First-principles data

At the r2SCAN meta-GGA level, orthorhombic Cd6Pd (space group Cmcm) shows an E_f of -0.17 eV/atom.
At the Boltzmann equation in r²SCAN level, MgP4 (space group P21/c) shows a fractional contribution of intermode tunnelling to κ_ph at T = 300 K from the phonon Boltzmann equation in r2SCAN of 2.36 %, a κ_L anisotropy (max/min) at 300 K from the r²SCAN phonon BTE of 1.52, a lattice thermal conductivity along the least conductive direction at 300 K (BTE, r2SCAN) of 6.02 W/(m K), an average frequency-normalised phonon linewidth at 300 K (Boltzmann transport, r2SCAN) of 1.06 % and an average κ_L (r2SCAN, 300 K) of 7.66 W/(m K).
According to r2SCAN meta-GGA, tetragonal BeSb4Sn2Zn (space group I-4) has a shear modulus G of 31 GPa and a tensile modulus of 76 GPa.
At the r2SCAN meta-GGA level, the (11-24) NiAs-type SbTi surface shows a surface energy γ of 1.19 J m-2.
At the phonons at Γ and the response to a field (r²SCAN) level, trigonal N3ScY2 (space group P-3m1) (temperature: 300, bands: hse06, carriers: electrons, doping: 19) shows a static dielectric constant used in AMSET of 69.4 and an effective polar-mode energy E_po of 71 meV.
According to r2SCAN meta-GGA, CuZnW2O8 (space group P1) has a magnetic moment per atom of 0.00 μB per atom.
According to r²SCAN+rVV10 with the gap of HSE06, with independent particles, Cu2CdSnTe3Se (space group Cm) has an imaginary part of the film's refractive index at 365 nm of 1.18 and a n_film(365 nm) of 3.14.
According to r²SCANh, monoclinic BiO2 (space group C2/c) has an atomic volume of 14.2 Å3/atom. In the lab, BiO2 (C2/c) shows a volume of 13.98 Å³/atom (diffraction).